1. In2AgLiSe4 (I-4): PET-OMat-S (machine-learned potential) elastic tensor component C44 19.67 GPa
2. Al2AgCu2 (R-3m): EAM (force field) elastic tensor component C44 27.32 GPa, ν_VRH 0.370, polycrystalline longitudinal sound velocity 4.822 km s⁻¹, polycrystalline transverse sound velocity 2.187 km s⁻¹, Debye temperature from elastic constants 297.8 K
3. NbAs (I4_1md): r2SCAN elastic tensor component C44 71.13 GPa, ν_VRH 0.284, polycrystalline longitudinal sound velocity 6.019 km s⁻¹, polycrystalline transverse sound velocity 3.307 km s⁻¹, Debye temperature from elastic constants 421.9 K [observed: Debye temperature = 450 K (Weyl semimetal phase, single crystal, calorimetric, thermal relaxation calorimetry)]
4. NaAuSe (P4/nmm): PBEsol (remark: doubtful) elastic tensor component C44 11.76 GPa, ν_VRH 0.354, polycrystalline longitudinal sound velocity 2.807 km s⁻¹, polycrystalline transverse sound velocity 1.333 km s⁻¹, Debye temperature from elastic constants 162.0 K